Simulation summary

BaAl2Te4 (barium aluminum telluride) in I422 by HSE06 => calculated minimum direct band gap 2.46 eV
orthorhombic perovskite O3ScY by r2SCAN => E_form -3.9 eV per atom
Br2CLuY in P3m1 by HSE06+D3 => total magnetic moment per atom 0.0 Bohr magnetons per atom
Na6SnAs (sodium tin arsenide) in P-6m2 by r2SCAN => middle plasma frequency divided by the lowest 7.3
Al4B6O15 in R3 by r2SCAN => density ρ 2.80 g cm⁻³, energy relative to competing phases -7 meV per atom, cohesive energy 6.65 eV per atom
CaPtBe intermetallic in P2_13 by r2SCAN => density ρ 7.10 g cm⁻³, energy relative to competing phases 82 meV per atom, cohesive energy 4.56 eV per atom, density of states at the Fermi energy 0.37 per eV per atom
Tl2BaTe4 (thallium barium telluride) in I422 by HSE06 => calculated bandgap 0.1 eV
Ac2O6TeTh2 in I4/mmm by r2SCAN => ε_elec from r2SCAN 5.21
B21CdN21 in P3 by HSE06 => calculated minimum direct band gap 4.16 eV
cotunnite-type Br2Pb in Pnma by r²SCAN+rVV10 => E_form -1.1 eV per atom [lab value: formation enthalpy -278.7 kJ/mol (standard enthalpy quoted from a thermochemical table)]
CaH2 (calcium hydride) in P4/nmm by r2SCAN => density ρ 1.93 g cm⁻³, cohesive energy 2.90 eV per atom [lab value: CaH2 (Pnma): cohesive energy 2.75 eV per atom; CaH2 (distorted PbCl2 type, Pnma): density 1.9 g/cm³]
Ti6MoGe (titanium molybdenum germanide) in Amm2 by a learned potential, harmonic, on a structure that the potential relaxed and DFT didn't => lowest Γ-point optical phonon frequency from a machine-learned potential (negative if imaginary) 72 1/cm, ω_max(Γ) (MLIP, no LO-TO splitting) 300 1/cm, phonon ω_min over cell-doubling q (ML potential, < 0 if imaginary) -72 1/cm, imaginary soft-mode frequency from an ML potential (most negative value, 0 if none) -72 1/cm, phonon ω_max (MLIP) 314 1/cm
CsBiF6 (cesium bismuth fluoride) in R-3 by r2SCAN => E_form -2.4 eV per atom
Ni3InN in Pm-3m by PBEsol => PBEsol (∂P/∂T)_V at 300 K 7.08 MPa/K
NbO7PSi in P2_1 by r²SCAN, of the electrons alone, at long wavelengths => n 1.700, optical anisotropy Δn 0.012
TaNiPt2 intermetallic in Pmmn by r²SCAN+rVV10 => volume 14 Å3/atom